When Ir<sub>3</sub>Te<sub>2</sub>I<sub>5</sub> [P-1, triclinic] is calculated with HSE06, the calculated smallest direct band-gap energy E<sub>g</sub>,dir is 1.63 eV.
When LiCuO [P42/ncm] is calculated with HSE06, the calculated smallest direct band-gap energy E<sub>g</sub>,dir is 2.74 eV.
When Cu<sub>2</sub>Ni<sub>6</sub>O<sub>7</sub>(OH)<sub>2</sub> [C2/m, monoclinic] is calculated with r2SCAN+rVV10, the calculated smallest direct band-gap energy E<sub>g</sub>,dir is 1.12 eV.
When Li<sub>5</sub>Ni<sub>8</sub>Al<sub>5</sub>O<sub>18</sub> [C2/m, monoclinic] is calculated with r2SCAN+U, the calculated smallest direct band-gap energy E<sub>g</sub>,dir is 3.89 eV.
When h-BN [P63/mmc] is calculated with HSE06, the calculated smallest direct band-gap energy E<sub>g</sub>,dir is 5.92 eV. Experiment gives BN (hexagonal (layered), P63/mmc) a smallest direct gap of 6.42 eV (film, 300 K, photocurrent excitation spectroscopy).
We ran r2SCAN+U on Rb<sub>2</sub>MnCrF<sub>6</sub> [P4/mmm, tetragonal] and found that its calculated smallest direct band-gap energy E<sub>g</sub>,dir is 1.50 eV.
When Li<sub>4</sub>HfO<sub>4</sub> [Cmcm, orthorhombic] is calculated with HSE06, the calculated smallest direct band-gap energy E<sub>g</sub>,dir is 6.19 eV, the calculated band-gap energy (incl. SOC) is 6.03 eV, the crystal density is 4.72 g/cm3 and the E<sub>hull</sub> (compound itself excluded from the hull) is 68 meV/atom.
We ran HSEsol on wurtz-kesterite Li<sub>2</sub>ZnGeSe<sub>4</sub> and found that its calculated smallest direct band-gap energy E<sub>g</sub>,dir is 2.98 eV, its crystal density is 4.25 g/cm3 and its E<sub>hull</sub> (compound itself excluded from the hull) is -20 meV/atom. Experimentally, it has a band gap of 1.86 eV (monoclinic) and a density of 4.193 g/cm³ (monoclinic, calculated from X-ray cell).
We ran HSE06 on KLuMnSe<sub>3</sub> [Cmcm, orthorhombic] and found that its calculated smallest direct band-gap energy E<sub>g</sub>,dir is 3.06 eV.
We ran HSE06 on CsLuHfO<sub>4</sub> [P2<sub>1</sub>/m, monoclinic] and found that its calculated smallest direct band-gap energy E<sub>g</sub>,dir is 5.16 eV.
When K<sub>3</sub>In<sub>7</sub>Cl<sub>10</sub> [P1, triclinic] is calculated with PBEsol, the calculated smallest direct band-gap energy E<sub>g</sub>,dir is 1.82 eV.
We ran PBE on Na<sub>2</sub>NiO<sub>2</sub> [Immm, orthorhombic] and found that its calculated smallest direct band-gap energy E<sub>g</sub>,dir is 1.06 eV.